Formula  Symmetry  System  experiment  Theory  Result
epsilon-InSe  -  +1.12% [1-100]/[0001] shear strain  unstrained InSe (P-6m2): band gap = 1.31 eV (4 K, near-band-edge photoluminescence peak)  HSE06+D3  calculated Eg^dir 1.226 eV; strain energy per atom 0.065 meV per atom; shearing stress 0.063 GPa
zinc blende SiGe  F-43m  -  -  GW (G0W0 from HSE06)  calculated Eg^dir 2.923 eV
Ga2SSe2  Imm2  -  -  M06  calculated Eg^dir 3.056 eV
LuAsO4  I41/a  -  -  vdW-DF2  calculated Eg^dir 2.951 eV
InGa2BN4  Pm  -  -  DFT (PBEsol)  calculated Eg^dir 1.015 eV
Zn2Be2TeSe3  Pm  +2% isotropic strain within the (100) plane  -  optB88-vdW  calculated Eg^dir 1.244 eV
monoclinic BaCO3  -  external pressure of 12 GPa  -  PBEsol+D3(BJ)  calculated Eg^dir 4.768 eV
Li2MgHfSe4  P2/m  -  -  hybrid DFT (HSE06)  calculated Eg^dir 1.508 eV; hole conductivity effective mass (directional harmonic mean) 0.410 m_0
ScKRbF5  Pmmm  using the RbKAlF5 cell parameters  -  HISS+SOC  calculated Eg^dir 10.26 eV
CaBa2Se3  P-3m1  using the Ba2CaTe3 cell parameters  -  DFT (r2SCAN)  calculated Eg^dir 2.791 eV
AlGaY2N4  P3m1  -  -  hybrid DFT (HSE06)  calculated Eg^dir 2.885 eV
ZrS2  P63mc  +3% uniaxial strain along [11-20]  -  rVV10  calculated Eg^dir 1.229 eV
HfNF  R-3m  -  -  hybrid DFT (HSE06)  calculated Eg^dir 3.636 eV; hole conductivity effective mass (directional harmonic mean) 1.280 m_0
Al2Ga2PSb3  Pmm2  -  -  DFT (r2SCAN)  calculated Eg^dir 0.572 eV
CdCu2GeS3Se  Cm  -  -  hybrid DFT (HSE06)  calculated Eg^dir 1.460 eV
AgBa2NaBr6  R3  external pressure of 1 GPa  -  DD-r²SCANH  calculated Eg^dir 5.803 eV
fluorite-type SrCl2  Fm-3m  +2.4% isotropic strain within the (111) plane  unstrained SrCl2 (Fm-3m): band gap = 7.5 eV (Cl K and L2)  evGW0@r²SCAN  calculated Eg^dir 8.313 eV
CuBiSeO  P4/nmm  -  -  r²SCAN0  calculated Eg^dir 2.315 eV
wurtzite AlN  P63mc  -  band gap = 6.2 eV (wurtzite, 300 K, direct)  revTPSS  calculated Eg^dir 4.109 eV
Al2BiLaO6  R3  +1% isotropic strain within the (0001) plane  -  DFT-LDA  calculated Eg^dir 2.932 eV
Mg3Zn3S2Se4  Cm  +2% uniaxial strain along [010]  -  revPBE0  calculated Eg^dir 3.749 eV
Al4P3As  R3m  external pressure of 2 GPa  -  hybrid DFT (HSE06)  calculated Eg^dir 3.001 eV
GaIn3P3Sb  Pmm2  -  -  B1WC  calculated Eg^dir 0.536 eV
SnGaAuS4  I-4  using the AgGaSnS4 cell parameters  -  RS-DDH  calculated Eg^dir 1.859 eV
HgSb2Se2Cl2  C2/m  +1.6% isotropic strain within the (001) plane  -  Hartree-Fock  calculated Eg^dir 5.701 eV
Al2O3  R3m  -1.2% isotropic strain within the (10-10) plane  unstrained Al2O3 (α, R-3c): band gap = 8.8 eV (300 K)  M06-SX  calculated Eg^dir 6.721 eV
AlLiSiO4  I-4  -  -  hybrid DFT (HSE06)  calculated Eg^dir 7.527 eV
AuCsSe  Cmcm  -  -  vdW-DF-C09  calculated Eg^dir 2.018 eV
Al4In2P3As3  P3m1  -1% isotropic strain within the (0001) plane  -  hybrid DFT (HSE06)  calculated Eg^dir 1.708 eV; strain energy per atom 2.435 meV per atom; mean biaxial stress (tension positive) -1.690 GPa
ZnAg2SiS4  Pc  -  band gap = 3.28 eV (monoclinic, direct)  r²SCAN-L  calculated Eg^dir 2.135 eV
PbSrBa2Se4  P2/m  +0.75% isotropic strain within the (001) plane  -  GW (G0W0 from HSE06)  calculated Eg^dir 3.308 eV
InGa3Te3Se  P3m1  -1.5% biaxial strain in the (0001) plane  -  r²SCAN+rVV10  calculated Eg^dir 1.252 eV